First-principles data

| compound | symmetry | theory | formation energy [eV per atom] | experiment |
|---|---|---|---|---|
| Al4CO4 | Cmc21, no. 36 | DFT (r2SCAN) | -2.49 | formation enthalpy -2303 kJ/mol (powder, 298.15 K, vapour pressure measurements) |
| Cu7Si2 | C2/c | DFT (r2SCAN) | -0.04 | - |
| Hg23Mg7NaBS32 | Cm, no. 8 | HSEsol | -0.56 | - |
| ZnMg3Sb2N6 | P21, no. 4 | r²SCAN+rVV10 | -0.44 | - |
| InKSe2 | I4/mcm, no. 140 | DFT (r2SCAN) | -1.11 | - |
| ZrThO4 | Fd-3m, no. 227 | DFT (r2SCAN) | -3.86 | - |
| Sn2Se3 | Pnma, no. 62 | r²SCAN+rVV10 | -0.45 | - |
| Ta2Te2O11 | C2/c, no. 15 | hybrid DFT (HSE06) | -1.78 | - |